How well do first-principles methods describe BaSn(PO4)2 (C2/m)?

Band gap. Experiment gives 3.65 eV (optical gap, UV absorption edge, UV-Vis absorption). Calculations give 4.02 eV with rev-vdW-DF2, 3.67 eV with DFT (PBE), 3.71 eV with PBE+D3, 6.03 eV with mBJ, 5.95 eV with HSE06 hybrid DFT, 5.75 eV with HSEsol, 4.88 eV with LAK, 5.25 eV with MVS, 7.35 eV with GW (G₀W₀@r²SCAN), 3.95 eV with DFT (PBEsol), 3.89 eV with DFT-LDA, 4.80 eV with r2SCAN meta-GGA, 5.87 eV with HSE06@PBE and 8.21 eV with DD-r²SCANH with spin-orbit coupling.

Density. Experiment gives 4.369 g/cm³ (single crystal, 298 K, X-ray density, single-crystal X-ray diffraction). Calculations give 4.341 g/cm³ with DFT (PBEsol), 4.34 g/cm³ with r2SCAN meta-GGA, 4.29 g/cm³ with HSE06 hybrid DFT, 4.44 g/cm³ with r²SCAN+rVV10, 4.18 g/cm³ with DFT (PBE) and 4.55 g/cm³ with DFT-LDA.

Volume. Experiment gives 14.13 Å³/atom (293 K, diffraction). Calculations give 13.56 Å³/atom with DFT-LDA, 14.37 Å³/atom with HSE06 hybrid DFT, 14.32 Å³/atom with SevenNet-0+D3(BJ) (machine-learned potential), 14.02 Å³/atom with r²SCAN+D3(BJ)-ATM, 13.65 Å³/atom with vdW-DF-C09, 13.9 Å³/atom with r²SCAN+rVV10, 14.13 Å³/atom with CHGNet 0.3.0+D3(BJ) (machine-learned potential), 14.12 Å³/atom with DFT (PBEsol), 14.77 Å³/atom with DFT (PBE), 14.2 Å³/atom with r2SCAN meta-GGA and 14.92 Å³/atom with MACE-MPA-0 (machine-learned potential).